Crystal & Symmetry & Case & Theory & Remark & Magnetization M [μB per atom] & observed \\
\hline
PtMnTe₄ & P2/m, no. 10 & - & GGA-PBEsol & not the ground state & 0.54 & - \\
Sr₂MnO₂Cl₂ & I4/mmm, no. 139 & - & PBEsol+SOC & - & 0.66 & - \\
Fe2Ga2S5 & P-3m1 & +2.4% uniaxial strain along [11-20] & rMS-RPBEl & not the ground state & 0.87 & - \\
CrRu₂Si & R3̄m, no. 166 & - & DFT-LDA & - & 0.00 & - \\
η-Mn3N2 & I4/mmm & -1.6% uniaxial strain along [001] & GGA-PBEsol & - & 0.00 & - \\
NiPtO₃ & R3̄, no. 148 & - & vdW-DF2 & - & 0.00 & - \\
TiCo₄Ga & F4̄3m, no. 216 & on the lattice of LuCo4Ga & mBEEF & doubtful & 0.83 & - \\
CaMn2P2 & P-3m1 & - & r²SCAN+SOC & - & 1.22 & - \\
V₃Mn₆Al₂Ga & Immm, no. 71 & - & GGA-PBEsol & doubtful & 0.49 & - \\
MnCo₃Ga₄ & P4/mmm, no. 123 & +3% uniaxial strain along [001] & HSE & - & 0.88 & - \\
MnGaGe & P4/nmm, no. 129 & -2.4% uniaxial strain along [100] & AM05 & - & 0.56 & unstrained MnGaGe (P4/nmm): saturation moment per atom = 0.5533 μB (4.2 K, saturation magnetization) \\
ScNb₂Mn₃ & P4/mmm, no. 123 & at 2 GPa & r²SCAN+SOC & doubtful: the cells may be in different spin or electronic states, so their differences needn't come from the stated change & 0.33 & - \\
NbCoMo₄ & Cmmm, no. 65 & on the lattice of NbWMo4 & r²SCAN & - & 0.40 & - \\
MgNiO₂ & I4₁/amd, no. 141 & +1% biaxial strain in the (001) plane & OFR2 & not the ground state & 0.50 & - \\
MgMoBr₆ & R3̄, no. 148 & - & TM & - & 0.25 & - \\
Rh2Co3Ni & C2/m & +2% uniaxial strain along [001], other dimensions held & DFT-LDA & - & 1.08 & - \\
nickel perrhenate & P3̄m1, no. 164 & +3% biaxial strain in the (0001) plane, other dimensions held & GGA-PBEsol & - & 0.18 & - \\
stannite-type Cu₂MnGeSe₄ & - & - & DFT-LDA & - & 0.60 & - \\
HfMnAu₄ & P4/mmm, no. 123 & at 8 GPa & MS-B86bl & - & 0.68 & - \\
CoIn & Pm3̄m, no. 221 & - & GGA-PBEsol & - & 0.14 & - \\
Ag2CdVTe4 & I-42m & -1.5% uniaxial strain along [001] & DFT-LDA & - & 0.13 & - \\
LiFeZrSnO6 & R3 & - & PBEsol+SOC & not the ground state & 0.50 & - \\
ZnMn3Te4 & R3m & - & optPBE-vdW & not the ground state & 1.86 & - \\
Ti₃FeRh₂ & P4/mmm, no. 123 & on the lattice of Zr3FeRh2 & GGA-PBEsol & - & 0.14 & - \\